Computed values

Calculations on monoclinic Fe$_{3}$Cr$_{5}$Ba [C2/m] with r²SCAN yield a formation energy from the elements of 0.09 eV/atom.
Calculations on tetragonal CoNiKTe$_{2}$ [I$\bar{4}$m2] (double counting: fixed, bands: pbesol, kelvin: 600) with PBEsol+DMFT at 600 K with a fixed double counting, paramagnetic yield a DMFT bandgap E$_{g}$ in the PM phase of 0.0 eV, a DMFT mass enhancement of 2.20, a DMFT-calculated electronic heat capacity coefficient per f.u. of 29.7 mJ/(mol K²), a largest dynamically screened local magnetic moment along a single axis in the paramagnetic phase (DMFT) of 1.10 μB and a largest instantaneous local magnetic moment along one axis from DMFT of 1.68 μB.
Calculations on β-Ni$_{4}$Mo with r²SCAN yield a volume of 11.3 Å³/atom. Experiment gives Ni4Mo (I4/m) a volume of 11.66 Å³/atom (diffraction).
With r²SCAN, we obtain for a (12$\bar{3}$0)-oriented surface of hexagonal NaSiBO$_{4}$ [P6$_{3}$] (remark: perhaps lowered by a distortion) a γ$_{surf}$ of 1.14 J/m2.
With r²SCAN, we obtain for orthorhombic V$_{3}$TiN$_{4}$ [Cmmm] (without spin polarization) a formation energy from the elements of -1.35 eV/atom.
With r²SCAN+rVV10, we obtain for a (103)-oriented surface of tetragonal InCdMgCuSe$_{4}$ [I$\bar{4}$] a γ$_{surf}$ of 0.63 J/m2.
With r²SCAN, we obtain for hexagonal NiCo$_{3}$ [P6$_{3}$/mmc] a volume of 10.6 Å³/atom.
Calculations on orthorhombic In$_{3}$LaO$_{6}$ [Pmc2$_{1}$] with r²SCAN yield a calculated E$_{g}$ of 1.72 eV.
With GGA-PBEsol, we obtain for In2Ge [P-3m1] a calculated E$_{g}$ of 0.00 eV.
Calculations on orthorhombic V$_{2}$RuO$_{7}$ [Cmcm] with r²SCAN+rVV10 yield a volume of 13.7 Å³/atom.
Calculations on cubic Al$_{4}$Ni$_{3}$Ge$_{3}$ [Im$\bar{3}$m] with r²SCAN yield a magnetization M of 0.00 Bohr magnetons per atom.
With r²SCAN+rVV10, we obtain for Ni2GaAlS5 [R3m] a maximum local moment m$_{max}$ of 0.52 μB, a magnetic polarization J of 0.02 T and a modulus of the electron spin polarization P(E$_{F}$) of 10 %.
Calculations on tetragonal ThCu$_{2}$O$_{4}$ [P4$_{2}$/nnm] with r²SCAN+U yield a formation energy from the elements of -2.12 eV/atom.
Calculations on monoclinic MnCsIO$_{6}$ [P2$_{1}$/m] with r²SCAN+U (remark: the magnetic order is undecided) yield a maximum local moment m$_{max}$ of 2.65 μB, a magnetic polarization J of 0.27 T, a modulus of the electron spin polarization P(E$_{F}$) of 69 % and a FM stabilisation energy against the most favourable competing order of 0.0 meV per magnetic atom.
With a fit to the RPA's screening (on r²SCAN's bands), we obtain for AlPO4 [Cm] a screening wavenumber of 1.28 Å⁻¹.
With r²SCAN+U+rVV10, we obtain for Ni2PdSnO5 [P21] (remark: the magnetic order is undecided) a magnetization M of 0.11 Bohr magnetons per atom.
Calculations on tetragonal ScBN$_{2}$ [I$\bar{4}$2d] with HSE yield a calculated direct gap E$_{g}$^dir of 2.47 eV.
Calculations on monoclinic Cu$_{3}$GeO$_{4}$ [C2/m] with r²SCAN (remark: the magnetic order is undecided) yield a maximum local moment m$_{max}$ of 0.65 μB, a magnetic polarization J of 0.13 T and a FM stabilisation energy against the most favourable competing order of 0.2 meV per magnetic atom.
With r²SCAN+rVV10, we obtain for cubic AgTh$_{4}$As$_{3}$ [Pm$\bar{3}$m] a formation energy from the elements of -1.14 eV/atom.
Calculations on cubic Ir$_{2}$Y$_{2}$Ba$_{3}$O$_{12}$ [Pn$\bar{3}$m] with r²SCAN yield a bulk elastic modulus of 145 GPa.
Calculations on rhombohedral TcV$_{3}$Th$_{2}$ [R$\bar{3}$m] with r²SCAN yield a magnetization M of 0.09 Bohr magnetons per atom.
Calculations on trigonal Ru$_{3}$SrO$_{9}$ [P$\bar{3}$m1] with r²SCAN yield a magnetization M of 0.00 Bohr magnetons per atom.
With r²SCAN, we obtain for a (102)-oriented surface of tetragonal AlNbRh$_{2}$ [P4/mmm] a γ$_{surf}$ of 2.36 J/m2.
With r²SCAN, we obtain for orthorhombic RuAu$_{2}$O$_{6}$ [Ccce] a formation energy from the elements of -0.31 eV/atom.